DFT results

AgNS3 in R3c by GGA-PBE → density 3.816 g/cc, average nearest-neighbour interatomic distance 1.873 Å, lattice parameter a 5.767 Å, cell length c 19.77 Å, S-site bond distance averaged over the first neighbor shell 1.692 Å
NiFe in C2/m, -1.5% biaxial strain in the (100) plane by GGA-PBE → density of states within about 0.2 eV of the Fermi energy 0.865 states/eV per atom, mean Fermi speed 3.023 10⁵ m/s, spin polarization P close to the Fermi level -63.17 %, maximum local spin moment 2.615 μB, E$_{strained}$ − E$_{unstrained}$ 6.800 meV atom⁻¹, average in-plane stress (tensile positive) -6.296 GPa; vs expt.: unstrained Fe0.5Ni0.5 (alloy, Fm-3m): ordered moment = 2.6 μB (for Fe, neutron diffraction and magnetometry)
ZrTiSi$_2$ (zirconium titanium silicide) in Pmmm, orthorhombic, under 8 GPa by GGA-PBEsol → maximum distance from Zr to its first-shell neighbors 2.844 Å, change in cell volume -5.340 %
La$_2$FeAlO$_6$ (lanthanum iron aluminum oxide) in Fm$\bar{3}$m, cubic by MACE-MPA-0 (machine-learned potential) → longitudinal sound velocity v$_l$ (polycrystalline) 6.710 km s⁻¹, v$_t$ (polycrystal) 3.874 km s⁻¹, θ$_D$ from elastic constants 565.1 K
Ga$_2$Al$_2$SnO$_8$ (gallium aluminum tin oxide) in C2/m, monoclinic, (001) plane strained biaxially by -1% by vdW-DF2 → theoretical lowest direct band-gap energy E$_{dir}$ 2.900 eV
zincite (zinc oxide) by r²SCAN → volume per atom 11.9 A^3/atom; vs expt.: volume = 11.90 Å³/atom (298 K, diffraction)
ScGaN2 in P3m1 by MACE-MPA-0 (machine-learned potential) → volume per atom 13.1 A^3/atom
Zr$_4$S$_2$Se$_3$Te$_3$ in P3m1, trigonal by GGA-PBE → density of states within about 0.4 eV of the Fermi energy 0.437 states/eV per atom
AsSbSeTe$_2$ in Cm, monoclinic by PET-MAD-S 1.6+D3(BJ) (machine-learned potential) → bulk modulus K 32 GPa
tetragonal rutile vanadium dioxide by GGA-PBEsol (remark: without LO-TO splitting) → ω$_{max}$(Γ) 704 cm-1; vs expt.: VO2 (low-temperature phase, P21/c): highest zone-centre phonon = 710 cm⁻¹ (infrared-active, E perpendicular to a_m, infrared spectroscopy)
Li$_4$Ag$_3$VO$_6$ (lithium silver vanadium oxide) in R3, rhombohedral by PBE+U → E$_f$ -1.52 eV/atom
InGa$_2$N$_3$ (indium gallium nitride) in I$\bar{4}$m2, tetragonal by r²SCAN → minimum optical phonon frequency ω$_{min}$ at the Γ point (imaginary modes negative) 126.6 cm-1
MnNiSb$_2$ (manganese nickel antimonide) in P$\bar{3}$m1, trigonal by GGA-PBE (remark: not the ground state) → density of states within about 0.2 eV of the Fermi energy 0.726 states/eV per atom, spin polarization P close to the Fermi level -35.53 %, maximum local spin moment 2.963 μB
willemite-II Si3N4 in I-43d by GGA-PBEsol → theoretical band gap 3.97 eV; vs expt.: Si3N4 (cubic spinel, Fd-3m): band gap = 4.8 eV (powder, soft X-ray absorption and emission spectroscopy)
BAs (boron arsenide), 2D sheet by GGA-PBEsol → average nearest-neighbour interatomic distance 1.941 Å, thickness d from the bottommost to the topmost atom 0.000 Å, lattice parameter a 3.362 Å, ⟨d$_{NN}$⟩ (As site, 3-fold coordination) 1.941 Å
CaPbC$_2$O$_6$ in R$\bar{3}$, rhombohedral by GW (G0W0@PBE) → theoretical band gap 6.05 eV
La$_2$O$_2$Se (lanthanum oxyselenide) in P$\bar{3}$m1, trigonal, uniaxial [0001] strain of +2%, laterally clamped by optB88-vdW → reciprocal of the direction-averaged inverse hole effective mass 0.859 m0
W2MoTe2SSe3, sheet, -1.5% biaxial strain in its plane by HSE06@PBE → theoretical band gap 1.91 eV
Fe$_3$Si (triiron silicide) in Pm$\bar{3}$n, cubic by PW91 → net spin moment 1.50 Bohr magnetons per atom; vs expt.: Fe3Si (Fm-3m): saturation moment per atom = 1.2 μB (saturation magnetization)
MgZnTe$_2$ (magnesium zinc telluride) in P3m1, trigonal, (0001) plane strained biaxially by -1.6% by GGA-PBEsol → lattice parameter a 4.330 Å, cell length c 7.383 Å, density 4.777 g/cc, average nearest-neighbour interatomic distance 2.657 Å, minimum first-shell distance around Te 2.628 Å, maximum distance from Te to its first-shell neighbors 2.794 Å
LiFePO$_4$ (lithium iron phosphate) in R$\bar{3}$, rhombohedral, (0001) plane strained biaxially by +3% by GGA-PBE (remark: not the ground state) → net spin moment 0.00 Bohr magnetons per atom; vs expt.: unstrained LiFePO4 (orthorhombic olivine, Pnma): saturation moment per atom = 0.6286 μB (single crystal, in a saturating field, 5 K, pulsed-field magnetization)
WO2 in P63/mmc by LDA (VWN) → theoretical lowest direct band-gap energy E$_{dir}$ 1.483 eV
defect chalcopyrite cadmium thiogallate, -3% strain applied along the [100] axis by HSE06@PBE → theoretical lowest direct band-gap energy E$_{dir}$ 3.095 eV; vs expt.: unstrained CdGa2S4 (thiogallate, I-4): smallest direct gap = 3.25 eV (300 K, forbidden transition, optical)
InScN$_2$ (indium scandium nitride) in P4/mmm, tetragonal by SCAN (remark: without LO-TO splitting) → ω$_{max}$(Γ) 538 cm-1